Computed values

Within r²SCAN+rVV10+SOC, Cd₂Sn₂SeTe₃ in R3m, #160 is found to have an electronic DOS in a window of about ±0.2 eV centered on the Fermi energy of 0.182 states/eV per atom.
Within r²SCAN, Cd₄Mg₃S₅Se₂ in R3m, #160 is found to have an electron effective mass of 0.21 mₑ.
Within r²SCAN50, GaSe in Pnnm is found to have a calculated E_g of 4.3 eV. In experiments on GaSe (hexagonal layered, P-6m2), the band gap is 2.01 eV (300 K, photoluminescence).
Within r²SCAN+SOC, Nb₄Zr₄SiGe₃ in I4mm, #107 is found to have an electronic DOS in a window of about ±0.4 eV centered on the Fermi energy of 0.453 states/eV per atom.